chalcopyrite zinc tin diarsenide (space group I-42d) by HSE06+D3(BJ) -> theoretical minimum vertical band gap 0.730 eV [observed: band gap = 0.59 eV (single crystal)]
rock-salt SrSe (space group Fm-3m), -2.4% uniaxial strain along [110], other dimensions held by revPBE -> theoretical minimum vertical band gap 2.811 eV [observed: unstrained SrSe (NaCl type, Fm-3m): smallest direct gap = 4.47 eV (single crystal, 2 K, direct gap at X point)]
AlBN2 (space group P-4m2), sheared by +4.5% between the [001] and [100] axes by TPSS -> theoretical minimum vertical band gap 3.171 eV
AlInP2 (space group P-4m2), in the unit cell of GaAlP2 by DFT (PBE) -> theoretical minimum vertical band gap 1.829 eV [observed: In0.5Al0.5P (zincblende random alloy, F-43m): smallest direct gap = 2.6 eV (film, low-temperature optical absorption)]
AlGa2N3 (space group P-3m1) by GW (G0W0 from PBE) -> theoretical minimum vertical band gap 3.754 eV [observed: AlGa2N3 (alloy, P63mc): band gap = 4.09 eV (film, photoluminescence peak)]
BeO (space group P42/mnm), +0.75% shear strain between [100] and [001] by revPBE+D3 -> theoretical minimum vertical band gap 7.356 eV [observed: unstrained BeO (P63mc): band gap = 10.6 eV]
ZnO (zinc(II) oxide) (space group F-43m), biaxially strained by +3% in the (111) plane, cell otherwise fixed by DFT (LDA) -> theoretical minimum vertical band gap 0.495 eV [observed: unstrained ZnO (zinc blende, F-43m): band gap = 3.27 eV]
tetragonal perovskite lead titanium oxide by GW (G0W0 from PBE) -> theoretical minimum vertical band gap 4.011 eV
Al3InAs4 (space group R3m) by B3LYP -> theoretical minimum vertical band gap 2.111 eV
AlB2P2As (space group I-4m2), uniaxial strain ε = +1.5% along [001] by GW (G0W0 from PBE) -> theoretical minimum vertical band gap 1.504 eV
wurtzite gallium(III) nitride, biaxially strained by -3% in the (0001) plane, cell otherwise fixed by SCAN -> theoretical minimum vertical band gap 2.501 eV [observed: unstrained GaN (2H, P63mc): band gap = 3.39 eV (direct)]
rock-salt BaS (space group Fm-3m), at 0.5 GPa by GW (G0W0 from PBE) -> theoretical minimum vertical band gap 3.600 eV [observed: BaS (NaCl type, Fm-3m) at ambient pressure: smallest direct gap = 3.94 eV (single crystal, 2 K, direct gap at X point)]
Ca3PCl3 (space group Pm-3m) by DFT (LDA) -> theoretical minimum vertical band gap 1.458 eV
ZnPbS2 (space group P-4m2) by GLLB-SC -> theoretical minimum vertical band gap 2.508 eV
zinc-blende AlP (space group F-43m), at 0.5 GPa by DFT (PBE) -> theoretical minimum vertical band gap 3.272 eV [observed: AlP (zincblende, F-43m) at ambient pressure: smallest direct gap = 3.62 eV (298 K)]
Cd2SSe (space group P-4m2), uniaxial strain ε = +2% along [001] by HSE06@PBE -> theoretical minimum vertical band gap 1.590 eV
hexagonal zinc(II) sulfide, biaxially strained by +3% in the (0001) plane, cell otherwise fixed by hybrid DFT (HSE06) -> theoretical minimum vertical band gap 3.280 eV [observed: unstrained ZnS (2H, P63mc): band gap = 3.91 eV (2 K, gap at Gamma)]
2H-aluminium nitride, uniaxially strained by +3% along [1-100], zero transverse strain by HSE06@PBE -> theoretical minimum vertical band gap 5.163 eV [observed: unstrained AlN (adamantine, P63mc): band gap = 6.2 eV (300 K)]
vacancy-ordered double perovskite cesium hexabromoplatinate(IV) by HSE06@PBE -> theoretical minimum vertical band gap 2.396 eV [observed: optical gap = 1.88 eV (powder)]
B3N2P (space group I-4m2), +2% (100) biaxial strain by GW (G0W0 from PBEsol) -> theoretical minimum vertical band gap 2.384 eV
cubic boron monoarsenide by hybrid DFT (HSE06) -> theoretical minimum vertical band gap 4.176 eV [observed: smallest direct gap = 4.12 eV (298 K, ellipsometry)]
rock-salt NaCl, -1.5% (001) biaxial strain by DFT (LDA) -> theoretical minimum vertical band gap 5.267 eV [observed: unstrained NaCl (Fm-3m): band gap = 8.5 eV]
TiSiO4 (titanium orthosilicate) (space group F-43m) by DFT (r2SCAN) -> theoretical minimum vertical band gap 4.764 eV
beta-cristobalite silicon dioxide (space group I-42d) by PBEsol+D3 (remark: doubtful: it relaxed to a cell whose proportions differ from the given one's by over 8%) -> theoretical minimum vertical band gap 6.290 eV [observed: SiO2 (P42/mnm): optical gap = 8.75 eV (single crystal, 290 K, optical absorption threshold)]
AlBPSb (space group P3m1) by PBE0 -> theoretical minimum vertical band gap 2.681 eV
sphalerite-type cadmium(II) telluride, -1.5% (001) biaxial strain by hybrid DFT (HSE06) -> theoretical minimum vertical band gap 1.590 eV [observed: unstrained CdTe (cubic, F-43m): band gap = 1.44 eV (direct)]
NaNCO (space group R3m), +1.5% (0001) biaxial strain by mBJ -> theoretical minimum vertical band gap 7.727 eV
rock-salt RbCl (space group Fm-3m), at 2 GPa by GW (G0W0 from LDA) -> theoretical minimum vertical band gap 8.098 eV [observed: RbCl (rocksalt, Fm-3m) at ambient pressure: band gap = 8.2 eV (80 K, direct, Γ15(3/2)-Γ1 interband threshold, optical absorption)]
KCaF3 (potassium calcium trifluoride) (space group Pm-3m) by HSE06@PBE -> theoretical minimum vertical band gap 8.641 eV [observed: KCaF3 (Pnma): band gap = 10.86 eV]
Mg2BaAs2 (space group P-3m1), in the unit cell of BaMg2Sb2 by DFT (PBEsol) -> theoretical minimum vertical band gap 0.745 eV
GaSc2N3 (space group I4/mmm) by DFT (PBE) -> theoretical minimum vertical band gap 0.477 eV
fluorite-type strontium dichloride, +1% (110) biaxial strain by PBE+D3(BJ) -> theoretical minimum vertical band gap 5.465 eV [observed: unstrained SrCl2 (Fm-3m): band gap = 7.5 eV]